Simulation summary

r2SCAN predicts that Rb$_2$In$_2$V$_2$O$_7$ in P$\bar{3}$1m, No. 162 has a largest local spin magnetic moment μ$_{spin}$ of 1.820 Bohr magnetons.

PBE gives Li$_2$VNbO$_6$ in R3, No. 146 a ΔH$_f$ of -2.4 eV atom⁻¹.

EAM (force field) predicts that NiCu$_3$ in R$\bar{3}$m, No. 166 has an atomic volume of 12 Å³/atom.

PET-OMat-S (machine-learned potential) predicts that Co$_2$Cu$_2$AlGaAs$_2$ in Pm, No. 6 (+1.2% biaxial strain in the (100) plane) has an atomic volume of 14 Å³/atom.

r2SCAN gives SrMg$_2$Sb$_2$ in P$\bar{3}$m1, No. 164 a ρ of 4.145 g/cm³, an average nearest-neighbor distance of 2.978 Å, a unit cell dimension a of 4.724 Å, a c of 7.872 Å and a ⟨d$_{NN}$⟩ (Mg site, 4-fold coordination) of 2.881 Å. Experiment gives SrMg2Sb2 (P-3m1) a density of 4.2 g/cm³ (Al2CaSi2 type, X-ray density) and a = 4.7, c = 7.83 Å (diffraction).

PBEsol gives BaAg$_2$S$_2$ in P$\bar{3}$m1, No. 164 (-3% biaxial strain in the (10-10) plane) an atomic volume of 22 Å³/atom. Measurements on unstrained BaAg2S2 (P-3m1) find a volume of 23.97 Å³/atom (diffraction).

optB88-vdW predicts that AgAuSe in Cmcm, No. 63 (remark: doubtful: it relaxed to a cell whose proportions differ from the given one's by over 8%) has a ΔH$_f$ of 0.1 eV atom⁻¹.

LDA predicts that cubic diamond (carbon) (-3% uniaxial strain along [001]) has an atomic volume of 5 Å³/atom. Experiment gives unstrained C (Fd-3m) a volume of 5.67 Å³/atom (diffraction).

rev-vdW-DF2 predicts that W$_2$MoReS$_8$ in P$\bar{6}$m2, No. 187 (at 1.5 GPa) has a DOS within ~0.4 eV of E$_F$ of 0.292 states/eV per atom.

r2SCAN gives ordered Sn$_{0.5}$Ge$_{0.5}$ in Imm2, No. 44 (remark: doubtful) a DOS within ~0.2 eV of E$_F$ of 0.067 states/eV per atom.

r2SCAN gives Sr$_2$MnP$_2$O$_8$ in C2/m, No. 12 a net spin moment of 0.0 μB/atom.

PBE gives AgGaSeTe in Cc, No. 9 (+1.2% biaxial strain in the (001) plane) (remark: doubtful: the gap is so narrow that the bands may be inverted) a hole effective mass (harmonic mean over directions) of 0.093 mₑ.

r2SCAN gives Rb$_2$LiVS$_4$ in Fddd, No. 70 a ΔH$_f$ of -1.4 eV atom⁻¹.

PBEsol predicts that B2 TiRu in Pm-3m (+2% uniaxial strain along [001]) has an atomic volume of 14 Å³/atom. Experimentally, unstrained TiRu (Pm-3m) has a volume of 14.42 Å³/atom (diffraction).

PET-OMAD-S (machine-learned potential) gives alpha-GeSe in Pnma (remark: doubtful: it includes the strain energy of another functional's geometry) a ΔH$_f$ of -0.2 eV atom⁻¹. As measured, it has a formation enthalpy of -50.3 kJ/mol (298.15 K).

LDA gives HfSnS$_4$ in P3m1, No. 156 an atomic volume of 21 Å³/atom.

PBEsol predicts that Bi$_4$NO$_4$Cl in C2/m, No. 12 has a CBM effective mass of 0.30 mₑ.

PBE gives Sc$_3$LaO$_6$ in R3, No. 146 (on the lattice of Sc3InO6) an average nearest-neighbor distance of 2.068 Å and a ⟨d$_{NN}$⟩ (La site, 6-fold coordination) of 2.461 Å.

PBEsol predicts that Mg2Zn3O5 in Imm2 (-1% biaxial strain in the (001) plane) has a CBM effective mass of 0.24 mₑ.

r2SCAN+rVV10 gives RuO2 in I41/amd a calculated electronic band gap of 0.0 eV. When RuO2 (phase not stated) is measured, the band gap is 0 eV (metallic, no gap).

PBE+U gives Gd$_3$IrNi in C2/m, No. 12 a unit cell dimension a of 13.52 Å, a unit cell dimension b of 3.924 Å, a c of 9.470 Å and a conventional unit cell angle β of 107.7 deg.

MACE-MPA-0+D3(BJ) (machine-learned potential) gives Sn$_2$CSiO$_8$ in C2, No. 5 (remark: doubtful: it relaxed to a cell whose proportions differ from the given one's by over 8%) an atomic volume of 13 Å³/atom.

PBE predicts that ordered Hf$_{0.25}$Ti$_{0.75}$Si in Pmmm, No. 47 has a DOS within ~0.2 eV of E$_F$ of 0.543 states/eV per atom.

PET-MAD-S 1.6 (machine-learned potential) gives Pt$_3$IrAl$_4$ in R3, No. 146 (-1% uniaxial strain along [0001]) an E(ε) − E(0) of 0.836 meV atom⁻¹ and a uniaxial stress (+ tensile, − compressive) of -1.968 GPa.

LDA gives HfMoVC$_2$ in R3m, No. 160 a calculated electronic band gap of 0.0 eV.

PBE predicts that MnFe$_2$Co in P3m1, No. 156 has a ΔH$_f$ of 0.1 eV atom⁻¹.

SevenNet-0 (machine-learned potential) gives Nb$_2$Mo$_2$Se$_5$Te$_3$ in P3m1, No. 156 (remark: doubtful: it includes the strain energy of another functional's geometry) a ΔH$_f$ of -0.6 eV atom⁻¹.

PBEsol predicts that ordered In$_{0.4}$Ga$_{0.6}$P in R3m, No. 160 has a hole effective mass (harmonic mean over directions) of 0.206 mₑ.

PBE+D3(BJ) predicts that Na2S3 in Cmc21 has a ΔH$_f$ of -0.9 eV atom⁻¹. In experiments on Na2S3 (phase not stated), the formation enthalpy is -103.4 kcal/mol (298 K).

PBEsol predicts that TaOTe in Pmn2$_1$, No. 31 has an atomic volume of 18 Å³/atom.

PBE predicts that trigonal barium disilicide (-1.5% biaxial strain in the (0001) plane) has a DOS within ~0.2 eV of E$_F$ of 0.308 states/eV per atom, a mean Fermi velocity ⟨v$_F$⟩ of 5.541 10⁵ m/s, an E(ε) − E(0) of 4.689 meV atom⁻¹ and an average of the two in-plane principal stresses (tension taken as positive) of -2.009 GPa.

LDA (VWN) gives Li$_6$CdO$_4$ in P4$_2$/nmc, No. 137 a hole effective mass (harmonic mean over directions) of 1.633 mₑ.